formula	space group	case	functional	remark	result	expt.
hcp Ru	-	applied [1-100]–[0001] shear of +1.12%	BEEF-vdW	-	mean density of states in a window of roughly ±0.2 eV centred on EF 0.881 states/eV per atom; average electron speed at the Fermi level 6.072 10⁵ m/s; E_strain 0.980 meV atom⁻¹; shear stress σs 2.027 GPa	-
AlZnSbO	P4/nmm	-	MACE-MPA-0 (machine-learned potential)	without LO-TO splitting	highest Γ-point phonon frequency 546 cm-1	-
Sr₂CdGeN	P2₁/m	lattice fixed to that of Sr₂ZnGeN	HSE12s	-	calculated energy band gap 0.0 eV	-
CdI2-type SnSe₂	-	-	LDA	doubtful: it includes the strain energy of another functional's geometry	relative energy vs. the P21/c polymorph -119.5 meV atom⁻¹	-
CePtPO	P4/nmm	P = 8 GPa	SCAN+rVV10	-	mean density of states in a window of roughly ±0.2 eV centred on EF 0.837 states/eV per atom	-
NbNi₂Ag₃Al₂	P3m1	-	PET-OMat-S (machine-learned potential)	without LO-TO splitting	highest Γ-point phonon frequency 295 cm-1	-
Cu₄O₃	I4₁/amd	uniaxial [100] strain of +1.5%	MACE-MPA-0 (machine-learned potential)	-	E_strain 0.743 meV atom⁻¹; σ (uniaxial, tension positive) 1.294 GPa	-
CrCo8	I4/mmm	-	MEAM (force field)	without LO-TO splitting	highest Γ-point phonon frequency 240 cm-1	-
Sb₄S₂TeSeCl₄	Cm	-	rev-vdW-DF2	doubtful: it relaxed to a cell whose proportions differ from the given one's by over 8%	harmonic mean of the directional hole effective masses 0.980 m₀	-
AgSbS2	Pnma	at 3 GPa	PBEsol	doubtful	electron effective mass 0.46 m₀	-
NaLi₂Ba₃SbBi₂	Ima2	-	r2SCANh	-	calculated energy band gap 1.4 eV	-
HfCu₄Cd	F-43m	-	MACE-MPA-0 (machine-learned potential)	-	formation enthalpy -0.1 eV per atom	-
HgCd₃S₃Te	R3m	-	PET-OMat-S (machine-learned potential)	-	C44 14.20 GPa; ν (Hill average) 0.346; speed of sound (longitudinal, polycrystalline) 3.484 km/s; aggregate shear-wave velocity VS 1.690 km/s; Debye temperature (elastic) 184.8 K	-
URu₂Si₂	I4/mmm	-	HISS	not the ground state	calculated energy band gap 0.0 eV	band gap = 0 eV (a metal, no gap)
Ag₂SnS₂Te	Cmc2₁	uniaxial ε_[100] = +1.5%, ε⊥ = 0	SCAN0	-	calculated energy band gap 2.0 eV	-
Ta₂WN₃	P-6	-	PET-OMat-S (machine-learned potential)	-	VRH shear modulus G 157.3 GPa; E_VRH 405.7 GPa; C11 499.5 GPa; C12 250.8 GPa; C13 194.0 GPa; C33 621.9 GPa	-
YHf₂Al₄	I4/mmm	-0.8% equibiaxial strain in (001)	MACE-MPA-0 (machine-learned potential)	-	E_strain 1.600 meV atom⁻¹; mean in-plane stress (negative in compression) -1.647 GPa	-
Zr₅Sn₂C₃	R-3m	-	PET-OMAD-S (machine-learned potential)	-	C44 86.27 GPa; ν (Hill average) 0.237; speed of sound (longitudinal, polycrystalline) 5.798 km/s; aggregate shear-wave velocity VS 3.403 km/s; Debye temperature (elastic) 439.9 K	-
Ga₂Al₂NSb₃	C2	-	HSEsol	-	calculated energy band gap 0.5 eV	-
EuPo	Fm-3m	-	PBEsol	-	volume 35 Å3/atom	volume = 37.93 Å³/atom (diffraction)
VS2H	R3m	-	LDA	-	electron effective mass 0.89 m₀	-
delafossite GaAgO₂	R-3m	-	r2SCAN	-	crystallographic density Dx 7.232 g/cc; average nearest-neighbor distance ⟨dNN⟩ 2.024 Å; cell length a 2.991 Å; lattice parameter c 18.63 Å; average distance from the Ga site to its 6 nearest neighbors 1.999 Å	a = 2.989, c = 18.534 Å (3-layer polytype, powder)
Hf₂Rh₂Zn	P4/mbm	-	PET-OMat-S (machine-learned potential)	-	bulk modulus B0 138 GPa	-
Mo3Si5Ge	C2	-	PET-MAD-S 1.6 (machine-learned potential)	-	bulk modulus B0 178 GPa	-